ordered Ge₀.₅Si₀.₅O₂(001) slab in C2, 12.7 Å film
functional: HSE06@PBE
computed smallest direct gap: 4.778 eV

copper indium scandium oxide (Cu₂InScO₄) in P3̄m1, (112̄0) slab, 6.6 Å film
functional: PBE
computed smallest direct gap: 0.603 eV

indium sulphide (In₂S₃) in R3̄m
functional: HSE06
computed smallest direct gap: 1.871 eV
experimental value: In2S3 (β, I41/amd): smallest direct gap = 2.03 eV (300 K, optical)

ordered Sn₀.₅Ge₀.₂₅Si₀.₂₅(112̄0) slab in P3m1, 4.3 Å film, hydrogen-capped
functional: PBE
computed smallest direct gap: 2.506 eV

alpha-cristobalite silicon dioxide(100) slab, 5.0 Å film
functional: HSE06@PBE
computed smallest direct gap: 7.668 eV
experimental value: bulk SiO2 (P42/mnm): optical gap = 8.75 eV (single crystal, 290 K, optical absorption threshold)

orthorhombic calcium titanium oxide(001) slab in Pnma, 5.3 Å film
functional: HSE06
computed smallest direct gap: 4.692 eV
experimental value: bulk CaTiO3 (orthorhombic perovskite, Pnma): smallest direct gap = 3.5 eV (Gamma-Gamma, approximate)

tungsten(IV) oxide (WO₂) in P6₃/mmc, two-dimensional crystal, 3 layers
functional: GLLB-SC
computed smallest direct gap: 2.073 eV

Sn3Se5S in R3, sheet, 2 layers
functional: r2SCAN+D3(BJ)
computed smallest direct gap: 1.143 eV
experimental value: bulk Sn3Se5S (alloy, P-3m1): optical gap = 1.41 eV (300 K, piezoreflectance)

NaO₃Cl in P2₁/m
functional: HSE06@PBE
computed smallest direct gap: 6.862 eV

wurtzite cadmium(II) selenide(101̄0) slab, 7.5 Å film
functional: HSE06@PBE
computed smallest direct gap: 2.104 eV
experimental value: bulk CdSe (P63mc): band gap = 1.74 eV (300 K)

ordered Ba₀.₅Sr₀.₅F₂(112̄0) slab in R3̄m, 6.4 Å film
functional: HSE06@PBE
computed smallest direct gap: 7.164 eV

Sb₂SeTe₂ in Pm, two-dimensional crystal, 2 layers
functional: HSE06@PBE
computed smallest direct gap: 0.649 eV
experimental value: bulk Sb2SeTe2 (alloy, R-3m): band gap = 0.24 eV (300 K, infrared transmission)

calcium zinc arsenide (CaZn₂As₂) in P3̄m1
functional: revPBE+D3(BJ)
computed smallest direct gap: 0.737 eV

ordered ZnS₀.₇₅Se₀.₂₅ in Cm
functional: PBE
computed smallest direct gap: 1.664 eV

antifluorite disodium sulfide(111) slab in Fm3̄m, 7.5 Å film
functional: HSE03
computed smallest direct gap: 3.074 eV

gallium aluminum antimonide (Ga₂AlSb₃) in Imm2
functional: PBE+D3
computed smallest direct gap: 0.511 eV

AlBNP(112̄0) slab in P3m1, 11.1 Å film
functional: HSE06@PBE
computed smallest direct gap: 2.271 eV

BPS4 in I-4, (100) surface, 10.6 Å film
functional: r2SCAN
computed smallest direct gap: 2.580 eV
experimental value: bulk BPS4 (alloy, Ibam): band gap = 3.3 eV (UV-vis-NIR spectroscopy)

caesium hexafluorosilicate (Cs₂SiF₆) in Fm3̄m
functional: HSE06@PBE
computed smallest direct gap: 9.383 eV

ordered Sn₀.₅Ge₀.₅O₂(010) slab in P2₁2₁2, 7.7 Å film
functional: HSE06@PBE
computed smallest direct gap: 2.844 eV

ordered AlTe₀.₅Se₀.₅ in R3m
functional: HSE06
computed smallest direct gap: 2.153 eV

ordered GaTe₀.₅Se₀.₅ in R3m, two-dimensional crystal, 3 layers
functional: HSE06@PBE
computed smallest direct gap: 1.204 eV
experimental value: GaTe0.5Se0.5 (alloy, monoclinic, C2/m): band gap = 1.8 eV (nanostructure, photoluminescence)

ordered MgS₀.₅Se₀.₅(112̄0) slab in P3m1, 4.1 Å film
functional: HSE06@PBE
computed smallest direct gap: 4.352 eV

AsSbCl₃I₃ in P3, two-dimensional crystal, 1 layer
functional: r2SCAN+rVV10
computed smallest direct gap: 3.183 eV